Simulation summary

Compound  Space group  Case  Functional  Remark  Result  experimental value
CuNi₂O₄  Fd3̄m, #227  -  PBEsol  -  volume 9.4 Å³ per atom  -
HfSSe  P3m1, #156  -  PBE+D3(BJ)  -  volume 22.9 Å³ per atom  -
4H-SiC  P63mc  +1.6% biaxial strain in the (0001) plane  HSE06@PBE  -  calculated band gap 3.12 eV  unstrained SiC (4H polytype, P63mc): band gap = 3.26 eV
CaMg2  P63/mmc  -  r2SCAN  -  density of states within about 0.4 eV of the Fermi level 0.615 states/eV per atom  -
PtPd₃Si₄  Pm, #6  -  PBE  -  volume 15.1 Å³ per atom  -
Sr₂ZrNbO₆  P4/mmm, #123  P4/mmm symmetry prior to optimization  PBEsol  -  energy of formation -3.11 eV per atom  -
AuLi5Cl6  R3  -  LDA  -  volume 19.7 Å³ per atom  -
Ti₈Al₂C₃N₃  P3̄m1, #164  with the lattice vectors of Hf₈Al₂C₃N₃  PW91  doubtful: the average over energy may be far from the value at the Fermi level itself, and can even change the other way  density of states within about 0.4 eV of the Fermi level 0.495 states/eV per atom  -